First-principles data

Formula & Symmetry & Case & expt. & Functional & Remark & Result \\
\hline
HfTaSi2 & R-3m & - & - & PBEsol & - & average DOS within approximately ±0.2 eV of the Fermi level 0.546 states/eV per atom; mean Fermi velocity ⟨vF⟩ 4.661 10⁵ m/s \\
AlSn & P3m1, trigonal & - & - & PBE & - & mean atomic volume 23.0 Å3/atom \\
Cu2ZnSnS4 & I-42m & +0.8% biaxial strain in the (100) plane & - & RPBE & - & strain energy per atom 0.621 meV per atom; average in-plane stress (tensile positive) 0.577 GPa \\
MnRh2Sn & Fm-3m, cubic & in the MnRh2Ge lattice & unstrained MnRh2Sn (Heusler, Fm-3m): saturation moment per atom = 0.775 μB (5 K) & LAK & - & net magnetic moment μ 1.25 μ_B/atom \\
BAlAs2 & P-4m2 & - & - & LDA & - & mean atomic volume 17.9 Å3/atom \\
Ba2CaAs2 & Cmc2_1, orthorhombic & under biaxial strain of +1.2% in the (001) plane & - & PBE+D3 & - & directionally averaged hole effective mass (harmonic mean) 0.480 m₀ \\
Li2ZrN2 & P-3m1 & - & - & PET-OMat-S+D3(BJ) (machine-learned potential) & - & mean atomic volume 9.8 Å3/atom \\
TiWO5 & Pmm2 & +1.6% uniaxial strain along [010], other dimensions held & - & PBE & - & computed band-gap energy 0.33 eV \\
Hg2ZnSe3 & I-4m2 & - & - & PBEsol & doubtful & elastic tensor component C44 24.96 GPa; Poisson's ratio (Voigt–Reuss–Hill average) 0.361; longitudinal wave velocity of the polycrystalline aggregate 3.269 km s⁻¹; vt (polycrystal) 1.524 km s⁻¹; Debye characteristic temperature from elastic data 171.0 K \\
Hg3ZnTe4 & P-4m2, tetragonal & under biaxial strain of +2.4% in the (001) plane & - & Stillinger-Weber (force field) & - & minimum optical phonon frequency ω_min at the Γ point (imaginary modes negative) 34.79 cm⁻¹ \\
ZrNbP & Pnma, orthorhombic & +2.4% biaxial strain in (001), no Poisson relaxation & - & PET-MAD-S 1.6 (machine-learned potential) & - & strain energy per atom 20.99 meV per atom; average in-plane stress (tensile positive) 7.854 GPa \\
Mo3ReS8 & P-6m2, hexagonal & external pressure of 1.5 GPa & - & GFN1-xTB (tight binding) & doubtful: it relaxed to a cell whose proportions differ from the given one's by over 8% & mean atomic volume 17.3 Å3/atom \\
AgCuTl2S4 & I-4 & - & - & PBEsol & - & incompressibility 62 GPa \\
CdZnSSe & P-6m2, hexagonal & in the GeZnSSe lattice & Cd0.5Zn0.5S0.5Se0.5 (wurtzite, P63mc): band gap = 2.43 eV (film, 300 K, optical transmission) & LDA & - & computed direct band gap 0.801 eV \\
MgZnO2 & Cm, monoclinic & - & - & r2SCAN & doubtful: it includes the strain energy of another functional's geometry & enthalpy of formation -2.29 eV/atom \\
Hf3S4Se2 & - & isolated sheet, isotropic in-plane strain of +1.5% & - & r2SCAN & doubtful & me* 0.47 m₀ \\
RuCo3PtSi10 & Cm, monoclinic & external pressure of 12 GPa & - & r2SCAN & - & mean atomic volume 12.7 Å3/atom \\
CaCu5-type LaCo5 & P6/mmm, hexagonal & under biaxial strain of +1.5% in the (0001) plane & unstrained LaCo5 (P6/mmm): volume = 14.96 Å³/atom (diffraction) & PBE & - & mean atomic volume 14.7 Å3/atom \\
B2 AlIr & Pm-3m & on the lattice of AlCu & - & PBE & without LO-TO splitting & highest optical phonon frequency at Γ 297 cm⁻¹ \\
MoSeTe & - & isolated sheet, isotropic in-plane strain of +0.5% & - & LAK & doubtful & IP 5.73 eV \\
Ni3Ag4 & I4/mmm, tetragonal & in the Ni3Cu4 lattice & - & PBEsol & - & nearest-neighbor distance averaged over all atoms 2.404 Å; ⟨dNN⟩ (Ag site, 12-fold coordination) 2.538 Å \\
orthorhombic NiGe & Pnma, orthorhombic & uniaxial [100] strain of -0.8% & unstrained NiGe (Pnma): volume = 13.40 Å³/atom (diffraction) & CHGNet 0.3.0 (machine-learned potential) & - & mean atomic volume 13.7 Å3/atom \\
Mn2Co5Ni & P4/mmm, tetragonal & - & - & PET-OMat-S (machine-learned potential) & - & minimum optical phonon frequency ω_min at the Γ point (imaginary modes negative) 91.35 cm⁻¹ \\
HfZrSi2O8 & C2/m & - & - & PBE+D3(BJ) & - & enthalpy of formation -2.91 eV/atom \\